{"formula": "triclinic K₃Na₃NO₂Br₅", "sg": "P1", "case": "compare: mixture", "xc": "RPBE", "RPBE equilibrium volume [Å^3/atom]": 30.51, "RPBE enthalpy of formation ΔH_f at 0 K [eV per atom]": -1.398}
{"formula": "tetragonal Pd₂KSb₂", "sg": "I4/mmm", "xc": "r2SCAN", "total solar absorptance of a smooth, flat surface [%]": 41, "LSPR quality factor −ε′/ε″ (λ = 633 nm)": 0.36, "reflectance at 633 nm [%]": 53, "daylight transmittance at a film thickness of 10 nm [%]": 47, "difference in reflectivity between polarization directions at a wavelength of 633 nm [points]": 24, "ratio of the second-largest to the largest principal plasma energy": 1}
{"formula": "monoclinic Y₂Br₃ (yttrium sesquibromide)", "sg": "C2/m", "xc": "r2SCAN", "electron effective mass m* [m₀]": 1.81}
{"formula": "rhombohedral TiPbS₂", "sg": "R3̄m", "xc": "r2SCAN", "crystal density [g/cm3]": 5.92, "formation energy with respect to competing phases [meV per atom]": 3, "atomisation energy per atom [eV per atom]": 4.54, "N(E_F) [per eV per atom]": 0.53}
{"formula": "Nd2Ti2O5S2", "sg": "I4/mmm", "xc": "the Hubbard-I limit (on PBEsol, with multiplets scaled to measurement)", "f-ion valence in the Hubbard-I approximation": 3, "energy to transfer an electron from the valence band to the f shell (Hubbard-I) [eV]": 4.4}
{"formula": "hexagonal ordered Na₀.₅Li₀.₅O", "sg": "P6₃/mmc", "xc": "HSE06", "theoretical min. direct gap [eV]": 3.71}
{"formula": "C15 Pt₂Ca", "sg": "Fd3̄m", "xc": "r2SCAN, from the optical spectrum", "intraband plasma energy ħω_p [eV]": 4.89}
{"formula": "MoAsTe", "sg": "R-3m", "xc": "r2SCAN+D4", "V/N [Å^3/atom]": 22.3}
{"formula": "monoclinic RhBO₃", "sg": "C2/c", "xc": "r2SCAN", "V/N [Å^3/atom]": 9.1}
{"formula": "orthorhombic In₂Y₅As", "sg": "Amm2", "xc": "r2SCAN", "rms group velocity of electrons at the Fermi energy [10⁵ m/s]": 1.50}
{"formula": "triclinic K₂B₄O₇ (dipotassium tetraborate)", "sg": "P1̄", "xc": "r2SCAN+rVV10", "crystal density [g/cm3]": 2.37, "formation energy with respect to competing phases [meV per atom]": 25, "atomisation energy per atom [eV per atom]": 6.19}
{"formula": "Nb2SnB", "sg": "P63/mmc", "xc": "r2SCAN", "spectral bandwidth of optical hyperbolicity [eV]": 0.00, "chroma C*": 4, "lightness index L*": 72, "CIELAB a*": 0.00, "CIE b*": -4, "minimum plasma energy over polarizations [eV]": 4.02}
{"formula": "trigonal In₂YAsSe₃", "sg": "P3m1", "xc": "HSE06+D3", "theoretical bandgap energy [eV]": 1.33}
{"formula": "Pd2Hg", "sg": "Pnma", "xc": "r2SCAN+rVV10", "theoretical bandgap energy [eV]": 0.00}
{"formula": "tetragonal InLuCsF₇", "sg": "P4mm", "xc": "r2SCAN", "crystal density [g/cm3]": 4.69, "formation energy with respect to competing phases [meV per atom]": 66, "atomisation energy per atom [eV per atom]": 4.82}
{"formula": "rhombohedral YSbBr₆", "sg": "R3̄", "xc": "r2SCAN+rVV10", "crystal density [g/cm3]": 4.50, "formation energy with respect to competing phases [meV per atom]": 51, "atomisation energy per atom [eV per atom]": 3.35}
{"formula": "monoclinic Mg₂K₂O₃", "sg": "P2₁/c", "xc": "the Bethe-Salpeter equation (on r2SCAN's bands)", "total oscillator strength of the lowest bright exciton [per nm³]": 0.16, "ΔE_ST [meV]": 97.5, "oscillator strength of the first bright exciton along its strongest polarization direction [per nm³]": 0.5, "BSE binding energy of the lowest singlet exciton [eV]": 0.711, "energy of the first bright exciton relative to the lowest singlet exciton [meV]": 0.000, "energy spacing from the lowest singlet exciton (S_1) to the first nondark one [meV]": 0.000}
{"formula": "hexagonal ZnCaOSe", "sg": "P6₃mc", "xc": "r2SCAN", "net magnetization [Bohr magnetons per atom]": 0.00}
{"formula": "cubic Th₄GeAs₃", "sg": "Pm3̄m", "xc": "PBEsol", "net magnetization [Bohr magnetons per atom]": 0.00}
{"formula": "tetragonal Ti₂Sb", "sg": "I4/mmm", "xc": "r2SCAN", "crystal density [g/cm3]": 6.37, "formation energy with respect to competing phases [meV per atom]": -24, "atomisation energy per atom [eV per atom]": 4.52, "N(E_F) [per eV per atom]": 0.70}
{"formula": "orthorhombic LiRb₂PO₄", "sg": "Cmc2₁", "xc": "at 1064 nm, r2SCAN carried to HSE06's gap by Miller's rule", "d_max at 1064 nm for E(2ω) ∥ E(ω) [pm/V]": 0.87, "powder d_eff (λ = 1064 nm) [pm/V]": 0.59, "NLO FOM d²/n³ (phase-matched, 1064 nm) [pm²/V²]": 0.00, "effective nonlinear coefficient d_eff at 1064 nm in the optimum phase-matching direction [pm/V]": 0.00}
{"formula": "orthorhombic HgCuSCl", "sg": "Pmc2₁", "xc": "r2SCAN+D4", "V/N [Å^3/atom]": 22.1, "observed": "HgCuSCl (Pbam): volume 22.36 Å³/atom (diffraction)"}
{"formula": "rhombohedral Li₃H₂", "sg": "R3̄m", "xc": "vdW-DF3-opt2", "crystal density [g/cm3]": 0.76, "formation energy with respect to competing phases [meV per atom]": 34, "N(E_F) [per eV per atom]": 0.12}
{"formula": "hexagonal Pt₂LuSi", "sg": "P6₃/mmc", "xc": "PBEsol", "crystal density [g/cm3]": 14.42, "N(E_F) [per eV per atom]": 0.33}
{"formula": "Na2TaVO6", "sg": "R3", "xc": "a switching path (energies and Berry phases in r2SCAN)", "intrinsic coercive field [MV/cm]": 7.3}
{"formula": "orthorhombic HgIBr (mercuric bromoiodide)", "sg": "Pmmn", "xc": "r2SCAN+rVV10", "formation energy with respect to competing phases [meV per atom]": 26}
{"formula": "monoclinic HgWO₄ (mercury(II) tungstate)", "sg": "C2/c", "xc": "r2SCAN with independent particles and HSE06's gap, where absorption reaches 1 per μm", "remark": "by direct transitions alone, 0.40 eV above the indirect gap", "absorption onset (α = 1 μm⁻¹) [eV]": 4.14}
{"formula": "orthorhombic AgTe", "sg": "Pnma", "xc": "HSE06", "theoretical min. direct gap [eV]": 0.87, "observed": "band gap 0.73 eV (orthorhombic)"}
{"formula": "Zr3TiPb2N2", "sg": "P3m1", "xc": "isotropic Eliashberg theory in PBEsol", "isotropic Eliashberg T_c [K]": 0.3}
{"formula": "TbNi2CuSi6", "sg": "Cmcm", "xc": "r2SCAN", "ΔH_f [eV per atom]": -0.44}
{"formula": "orthorhombic TiGaLiO₄", "sg": "Imma", "xc": "r2SCAN, of the electrons alone", "refractive index n": 2.136, "n_max − n_min": 0.205}
{"formula": "hexagonal ZnLi₂Si", "sg": "P6₃/mmc", "xc": "r2SCAN", "V/N [Å^3/atom]": 15.9, "observed": "ZnLi2Si (P-3m1): volume 16.06 Å³/atom (diffraction)"}